Computed values

[HSE06 hybrid DFT] Ag2CoSnS4 (I-42m), +1.6% biaxial strain in the (100) plane: calculated bandgap energy = 1.51 eV
[HSE06 hybrid DFT] AsSe (R-3m, No. 166): calculated bandgap energy = 0.00 eV [lab value: AsSe (amorphous): optical gap 1.55 eV (298 K, glass; edge at 15% transmission, 0.178 cm thick (absorption about 8 cm-1), optical transmission)]
[GGA-PBEsol] NaLiMgTe2 (P3m1, No. 156): calculated bandgap energy = 1.87 eV
[r2SCAN+rVV10] Ru2GaAl (P4/mmm, No. 123): calculated bandgap energy = 0.00 eV
[GGA-PBEsol] Rb2PtTe2 (Immm, No. 71): calculated bandgap energy = 0.87 eV
[HSE06 hybrid DFT] Y2O3 (R-3c): calculated bandgap energy = 6.10 eV [lab value: Y2O3 (bixbyite, Ia-3): band gap 5.5 eV]
[GGA-PBEsol] Cu3Zn (P63/mmc, No. 194): calculated bandgap energy = 0.00 eV
[DSH] Na3InP2 (Ibam, No. 72), -1% (001) biaxial strain: calculated bandgap energy = 1.84 eV [lab value: unstrained Na3InP2 (P21/c): band gap 1.37 eV (powder, UV-Vis reflectance)]
[GGA-PBEsol] BeZn2Te3 (P3m1): calculated bandgap energy = 1.74 eV
[QSGW] LiGeP (P3m1, No. 156): calculated bandgap energy = 1.15 eV
[BLYP] wurtzite MgTe: calculated bandgap energy = 2.31 eV [lab value: band gap 3.49 eV (β, wurtzite, direct)]
[HSE06 hybrid DFT] BaCa2I6 (R-3m, No. 166), lattice fixed to that of BaPb2I6: calculated bandgap energy = 4.06 eV
[r2SCAN meta-GGA] NiAgCu3 (Imm2): calculated bandgap energy = 0.00 eV
[GGA-PBEsol] In2Al2PAs3 (R3m, No. 160), shear strain of +2.25% between the [1-100] and [11-20] directions: calculated bandgap energy = 0.59 eV
[HISS+SOC] Al4GeSb2Te (I-42m): calculated bandgap energy = 1.62 eV
[HSE06 hybrid DFT] Cu8Co (I4/mmm, No. 139): calculated bandgap energy = 0.00 eV
[N12-SX] NaTlSe2 (R-3m, No. 166), lattice fixed to that of NaTlS2: calculated bandgap energy = 0.62 eV
[HSE06 hybrid DFT] Si2S3O (C2, No. 5): calculated bandgap energy = 4.52 eV
[MS2] CuSi2P3 (Imm2, No. 44), pressure: 6 GPa: calculated bandgap energy = 0.00 eV
[r2SCAN+D4] In2C3N6 (C2/m, No. 12): calculated bandgap energy = 1.42 eV
[LDA+U] Ba2CuSe3 (Immm, No. 71): calculated bandgap energy = 0.00 eV
[MGGAC] ScZr2MgN (P4/mmm, No. 123), +1.6% (001) biaxial strain: calculated bandgap energy = 0.00 eV
[HSE06 hybrid DFT] WTe2 (R3m, No. 160), +3% (0001) biaxial strain, out-of-plane dimension fixed: calculated bandgap energy = 0.88 eV [lab value: WTe2 (1T' monolayer, Pmn21): band gap 0.06 eV (monolayer, film, ARPES)]
[HSE06 hybrid DFT] Ra2SrSe3 (Immm): calculated bandgap energy = 2.99 eV